Calculated properties

| Compound | Space group | Method | Remark | Formation enthalpy [eV atom⁻¹] | lab value |
|---|---|---|---|---|---|
| Cs1 S3 V1 | P-1, triclinic | MACE-MPA-0 (machine-learned potential) | doubtful: it relaxed to a cell whose proportions differ from the given one's by over 8% | -1.0 | - |
| artroeite (H2PbAlO2F3) | - | hybrid DFT (HSE06) | - | -2.3 | - |
| Cu2SiSe3 | Imm2 | DFT (LDA) | doubtful: it includes the strain energy of another functional's geometry | -0.3 | - |
| Co1 Cr1 Nb1 V1 | I4/mmm, tetragonal | r2SCAN+rVV10 | doubtful | 0.0 | - |
| Ba2NiO4 | I4/mmm | DFT (LDA) | doubtful: it includes the strain energy of another functional's geometry | -2.1 | - |
| Ag7 Au1 Sn1 | Imm2, orthorhombic | vdW-DF2 | - | 0.0 | - |
| Sr2CoMoO6 | I4/m | MS-PBEl | doubtful: it includes the strain energy of another functional's geometry | -2.2 | formation enthalpy -2423 kJ/mol, or -2.511 eV/atom (powder, 298.15 K, drop solution calorimetry) |
| Co1 Ir3 Ni2 Y6 Zn3 | Imm2, orthorhombic | SOGGA | doubtful: it includes the strain energy of another functional's geometry | -0.5 | - |
| Fe5 Ru1 Si3 Ti3 | Imm2, orthorhombic | SevenNet-l3i5 (machine-learned potential) | - | -0.7 | - |
| Mg2 Sc1 Y3 | P4/mmm, tetragonal | DFT (r2SCAN) | - | -0.1 | - |
| Cd1 F6 Ni1 Rb2 | Fm-3m, cubic | DFT (r2SCAN) | not the ground state | -2.7 | - |
| ZrTi5Fe4Cu2 | I4/mmm | DFT (LDA) | - | -0.3 | - |
| Hf2Ni2AlSb | I-42d | WC | doubtful: it includes the strain energy of another functional's geometry | -0.7 | - |
| Al4 Fe5 Si1 | P4/mmm, tetragonal | hybrid DFT (HSE06) | doubtful: it includes the strain energy of another functional's geometry | 0.1 | - |
| Al4 La1 Y5 | P4/mmm, tetragonal | r2SCAN+rVV10 | - | -0.4 | - |
| Ga1 Mo1 Ta2 | P4/mmm, tetragonal | PET-MAD-S 1.6 (machine-learned potential) | - | -0.2 | - |
| Co7 Fe1 | P-6m2, hexagonal | hybrid DFT (HSE06) | doubtful: it includes the strain energy of another functional's geometry | 0.0 | - |
| Ba1 Cd2 Pd2 Sr2 | C2/c, monoclinic | DFT-PBEsol | doubtful: it relaxed to a cell whose proportions differ from the given one's by over 8% | -0.4 | - |
| Ag1 Bi2 Cl1 Se3 | P2_1/m, monoclinic | MS1 | doubtful: it includes the strain energy of another functional's geometry | -0.4 | - |
| Hf6 V1 Zn5 | Cmmm, orthorhombic | DFT (r2SCAN) | doubtful | -0.2 | - |
| ordered Co2AlSi1.5Ge0.5 | Cm, monoclinic | DFT (r2SCAN) | - | -0.4 | - |
| Au1 In2 | Fm-3m, cubic | DFT-PBEsol | - | -0.3 | formation enthalpy -18 kcal/mol (298.15 K) |
| Ge2 Pt1 Ti1 | Pmc2_1, orthorhombic | DFT (r2SCAN) | - | -0.5 | - |
| Mo3 O8 Zn2 | P6_3mc, hexagonal | r2SCAN+rVV10 | doubtful: this method may have relaxed the cell to another structure than the given one | -2.0 | - |